In the lab, unstrained HfO2 (monoclinic, P21/c) shows a smallest direct gap of 5.61 eV (powder, 300 K, diffuse reflectance). At the r²SCAN level, baddeleyite-type HfO2 (+5.4% [001]/[010] shear strain) shows a calculated Eg (direct) of 4.368 eV.